First-principles data

GGA-PBEsol gives SrPb2Te3 (space group Immm) (in the SrSn2Te3 lattice) an average nearest-neighbor distance of 3.195 Å and an average nearest-neighbor distance at the 6-coordinate Pb site of 3.199 Å.

PET-OMat-S (machine-learned potential) predicts that carbon diselenide (CSe2) (space group Pna21) (remark: doubtful: it includes the strain energy of another functional's geometry) has a formation energy of 0.66 eV per atom.

LDA gives C12H4I4O2S4 (space group P-1) (under 3 GPa) a volume of 13.6 Å^3/atom. In experiments on C12H4I4O2S4 (P-1) at ambient pressure, the volume is 17.76 Å³/atom (300 K, diffraction).

LDA gives C6H6Al2F2O4 (space group P-1) a conduction-band effective mass of 1.25 m_0.

LDA+U predicts that cubic perovskite thallium manganese fluoride (-1% uniaxial deformation along [001]) has a largest single-site spin moment (m_max) of 4.512 μB. Experimentally, unstrained TlMnF3 (Pm-3m) has an ordered moment of 4.9 μB (for Mn, neutron powder diffraction).

r2SCAN+D3(BJ)-ATM predicts that wurtzite mercury selenide has a volume of 29.2 Å^3/atom. When HgSe (F-43m) is measured, the volume is 27.98 Å³/atom (diffraction).

PET-OMAD-S (machine-learned potential) predicts that B11 TiAg (space group P4/nmm) (uniaxial [110] strain of +1.6%, laterally clamped) has a total energy per atom referenced to zero strain of 1.555 meV/atom and a tension-positive uniaxial stress of 1.849 GPa.

HSE06+D3(BJ) gives C2Cl4N3Bi (space group Cmcm) a calculated Eg of 0.00 eV.

HLE16 gives ferroelectric orthorhombic hafnium oxide a hole effective mass (harmonic mean over directions) of 2.107 m_0.

GGA-PBEsol gives Zr3AlN (space group Cmcm) a DOS within ~0.2 eV of EF of 0.626 states/eV per atom.

r²SCAN predicts that In3As2Sb (space group Immm) (+1% equibiaxial strain in (001)) has a maximum first-shell bond length around arsenic of 2.963 Å and an ε⊥ (normal to the (001) plane) of -0.966 %.

GGA-PBEsol predicts that PrRuSi (space group P4/nmm) has a crystal density of 7.697 g/cm3, an average nearest-neighbor distance of 2.615 Å, a unit-cell parameter a of 4.167 Å, a lattice parameter c of 6.710 Å and an average nearest-neighbor distance at the 4-coordinate Ru site of 2.414 Å. Experimentally, it has a = 4.192, c = 6.88 Å (diffraction).

r²SCAN predicts that Al2Ga2N2PAs (space group Cm) has a volume of 15.6 Å^3/atom.

r2SCAN+D3(BJ) gives NbMoWSSe5 (space group Cm) (+1.2% equibiaxial strain in (001)) a volume of 20.8 Å^3/atom.

r²SCAN predicts that Mg2RuFeO6 (space group R3) (R3 order with 23% unlike pairs) (remark: doubtful) has a volume of 10.4 Å^3/atom.

r²SCAN predicts that ScTiZr6 (space group P-6m2) has a volume of 22.7 Å^3/atom.

r²SCAN gives NbIrGe (space group P-42m) an elastic constant C33 of 274.2 GPa, an elastic constant C44 of 70.75 GPa, a polycrystalline Poisson's ratio ν (Hill average) of 0.332, a longitudinal wave velocity of the polycrystalline aggregate of 5.116 km s⁻¹, a shear sound speed (polycrystalline) of 2.563 km s⁻¹ and an elastic-constant Debye temperature TD of 324.9 K.

r²SCAN gives vacancy-ordered double perovskite rubidium hexachlorostannate (space group Fm-3m) a calculated Eg of 3.06 eV. Measurements on it find an optical gap of 4.42 eV (powder, diffuse reflectance).

DD-PBE0 predicts that RbAgC2 (space group P42/mmc) has a calculated Eg of 4.50 eV.

r²SCAN predicts that Pt6In2SnSb (space group P-6m2) has a DOS within ~0.2 eV of EF of 0.420 states/eV per atom.

r2SCAN+rVV10 gives Mo2TiSe6 (space group P-31m) a volume of 20.9 Å^3/atom.

CAM-B3LYP gives In2GaPAs2 (space group Pm) a calculated minimum direct energy gap of 2.954 eV and a median optical transition energy of 7.030 eV.

SevenNet-0 (machine-learned potential) predicts that Pb2CdS3 (space group I4/mmm) (+1.5% biaxial strain in the (110) plane) has a total energy per atom referenced to zero strain of 3.017 meV/atom and a mean biaxial stress (tension positive) of 1.181 GPa.

GW (G0W0@r2SCAN) gives C2H10N2OTe3W (space group P21/c) a calculated Eg of 2.68 eV.

r2SCAN+D3(BJ) predicts that LaHI2 (space group R3m) has a K0 of 22 GPa.

r²SCAN gives Ti6In2N (space group P-3m1) (under 3 GPa) a DOS within ~0.2 eV of EF of 1.054 states/eV per atom.

r²SCAN gives ordered Cd0.8Zn0.2S (space group I-4m2) a conduction-band effective mass of 0.16 m_0.

r2SCAN+rVV10 gives AgIn2PSe2 (space group I-4m2) (remark: doubtful: it includes the strain energy of another functional's geometry) a formation energy of -0.44 eV per atom.

HSE predicts that RaSb2O6 (space group P-31m) has a calculated Eg of 4.61 eV.

GGA-PBEsol gives Ba2NiZn3Si2 (space group P3m1) a K0 of 55 GPa.

PET-OMat-S (machine-learned potential) gives CaLuSi2 (space group Amm2) (remark: without LO-TO splitting) an ω_max(Γ) of 366 cm-1.

MACE-MPA-0 (machine-learned potential) predicts that AgAlTe2 (space group Cm) has a volume of 32.0 Å^3/atom. Measurements on AgAlTe2 (I-42d) find a volume of 29.31 Å³/atom (diffraction).